DFT results

tellurium (P3₁21, trigonal) (at 1 GPa) was studied in LDA (remark: without LO-TO splitting), where its top zone-centre optical mode equals 125 cm^-1. Experimentally, Te (crystalline tellurium, P3121) at ambient pressure has a highest zone-centre phonon of 142 cm⁻¹ (Raman scattering).
Within SCAN, ordered AlAs₀.₅Sb₀.₅ (P4/nmm, tetragonal) is found to have a theoretical band gap of 0.00 eV.
BSiSbN₄ (R3, rhombohedral) was studied in HSE06, where its theoretical minimum direct energy gap equals 4.325 eV and its reciprocal of the direction-averaged inverse hole effective mass equals 1.495 m_e.
La₂Zr₂O₅Te₂ (I4/mmm, tetragonal) was studied in LDA, where its reciprocal of the direction-averaged inverse hole effective mass equals 0.481 m_e.
Within r²SCAN, Ba₂CdWO₆ (I4/m, tetragonal) (at 6 GPa) (remark: without LO-TO splitting) is found to have a top zone-centre optical mode of 866 cm^-1. Experiment gives Ba2CdWO6 (Fm-3m) at ambient pressure a highest zone-centre phonon of 845 cm⁻¹ (powder, Raman).
Within EAM (force field), WPt₄Al₃ (P4/mmm, tetragonal) (remark: doubtful: it relaxed to a cell whose proportions differ from the given one's by over 8%) is found to have a bulk modulus B of 181 GPa.
Within HSE06+D3, Au₂N₂C₂SO (Pm, monoclinic) is found to have a theoretical band gap of 2.96 eV.
MnSnN₂ (I4̄2d, tetragonal) was studied in TASK (remark: not the ground state), where its magnetic moment per atom equals 1.25 Bohr magnetons per atom.
Within LDA, ordered Sc₀.₅Al₀.₅N (P4̄m2, tetragonal) (+1% biaxial strain in the (001) plane) is found to have a theoretical band gap of 1.96 eV.
scheelite-type scandium vanadate was studied in HSE06 (remark: without LO-TO splitting), where its top zone-centre optical mode equals 868 cm^-1. Experimentally, ScVO4 (I41/a) has a highest zone-centre phonon of 826.1 cm⁻¹ (powder, Raman).
Within PBEsol, rhombohedral bismuth ferrite (R3c, rhombohedral) (-3% biaxial strain in the (0001) plane) is found to have a lowest optical phonon frequency at Γ (imaginary shown as negative) of 98.64 cm^-1.
Within EAM (force field), ordered Mo₀.₂₅W₀.₇₅ (Immm, orthorhombic) (-1% biaxial strain in the (010) plane) is found to have a volume of 15.7 Å³ per atom.
Within r²SCAN, InAl₅P₄Bi₂ (P3m1, trigonal) is found to have a calculated density of 4.456 g cm⁻³, an average nearest-neighbor distance of 2.461 Å, an a of 4.074 Å, a lattice parameter c of 20.52 Å and an average Bi-site bond length (4 nearest neighbors) of 2.712 Å.
LaYO₄ (P1, triclinic) was studied in HSE06, where its volume equals 14.2 Å³ per atom.
Ca₃InO (Pm3̄m, cubic) (at 6 GPa) was studied in LAK, where its volume equals 21.7 Å³ per atom.
Within r²SCAN, Ba₂LaNbO₆ (R3̄, rhombohedral) (+0.8% biaxial strain in the (0001) plane) is found to have an E_strain of 1.431 meV per atom and a mean in-plane normal stress in the tension-positive convention of 1.778 GPa.
Sn₂PtS₃Te₃ (P3m1, trigonal) was studied in r²SCAN (remark: doubtful: it includes the strain energy of another functional's geometry), where its heat of formation equals -0.28 eV atom⁻¹.
Within r²SCAN, SrHg₃Ga (I4mm, tetragonal) (-1.5% uniaxial strain along [100]) is found to have a lattice parameter c of 11.50 Å, a calculated density of 9.983 g cm⁻³, an average nearest-neighbor distance of 2.829 Å, a d_min(Sr–first shell) of 3.517 Å, a longest Sr–neighbour distance in the first coordination sphere of 3.811 Å and an average Poisson strain of 0.442 %.
Within PBEsol, BeCd₂ZnS₄ (R3m, rhombohedral) (+2.4% uniaxial strain along [11-20]) is found to have an E_strain of 2.207 meV per atom and a uniaxial stress (+ tensile, − compressive) of 1.424 GPa.
Within EAM (force field), L12 ZrPt₃ is found to have a lowest optical phonon frequency at Γ (imaginary shown as negative) of 69.75 cm^-1.
Within HSE06, rhombohedral barium bismuthate (R3̄, rhombohedral) (+1.12% shear strain between [1-100] and [0001]) (remark: doubtful: the cells may differ in a second way, such as a distortion that only some of them made, so their differences needn't come from the stated change) is found to have a theoretical minimum direct energy gap of 2.028 eV, an E_strain of -0.342 meV per atom and a shear stress component of 0.263 GPa.
Within r²SCAN, Mg₂HfO₄ (Fd3̄m, cubic) is found to have an a of 8.582 Å, a calculated density of 6.117 g cm⁻³, an average nearest-neighbor distance of 1.995 Å, a d_min(O–first shell) of 1.957 Å and a longest O–neighbour distance in the first coordination sphere of 2.090 Å.
Within PBEsol, EuSn₂ (P3̄m1, trigonal) is found to have a magnetic moment per atom of 2.33 Bohr magnetons per atom.
Within PBEsol, WNi₄ (I4/mmm, tetragonal) (on the lattice of WRh4) is found to have a lowest optical phonon frequency at Γ (imaginary shown as negative) of 61.51 cm^-1.